According to PBE+rVV10L, a two-dimensional (2D) nanosheet of ordered GaSe0.5S0.5 (R3m, rhombohedral) (1 ML) has a computed smallest direct gap of 2.279 eV.

According to LAK, zinc-blende titanium(IV) carbide has a computed smallest direct gap of 0.859 eV.

According to WC, ordered Mg0.5Zn0.5O (P3m1, trigonal) has a computed smallest direct gap of 1.753 eV. In the lab, Mg0.5Zn0.5O (alloy, P63mc) shows a band gap of 4.5 eV (film).

At the DFT-PBEsol level, the (100) surface of InScO3 (C2/m, monoclinic) (thickness t = 5.7 Å) shows a computed smallest direct gap of 2.035 eV.

According to DFT-PBEsol, Ga2BAs3 (P3m1, trigonal) (remark: doubtful: the gap is so narrow that the bands may be crossed or inverted) has a computed smallest direct gap of 0.056 eV.

At the hybrid DFT (HSE06) level, the (010) surface of Sb2STe2 (C2/m, monoclinic) (thickness t = 8.3 Å) (remark: doubtful: the cells may differ in a second way, such as a distortion that only some of them made, so their differences needn't come from the stated change) shows a computed smallest direct gap of 1.755 eV.

According to hybrid DFT (HSE06), phenacite-type trigermanium tetranitride has a computed smallest direct gap of 3.515 eV.

At the HSEsol level, the (100) surface of RbCuTe (P4/nmm, tetragonal) (thickness t = 4.7 Å) shows a computed smallest direct gap of 1.282 eV.

According to DFT (r2SCAN), the (100) surface of Si3C2Ge (Imm2) (9.7 Å film) has a computed smallest direct gap of 0.906 eV.

According to r²SCAN+D3(BJ), the (010) surface of strontium dichloride (SrCl2) (Pnnm, orthorhombic) (thickness t = 16.6 Å) has a computed smallest direct gap of 5.795 eV. Experimentally, bulk SrCl2 (Fm-3m) has a band gap of 7.5 eV.

At the HSEsol level, the (100) surface of MgHfTiO5 (C2/m, monoclinic) (thickness t = 10.0 Å) shows a computed smallest direct gap of 4.176 eV.

According to HSE06@PBE, In5GaSe6 (Cm, monoclinic) has a computed smallest direct gap of 1.065 eV.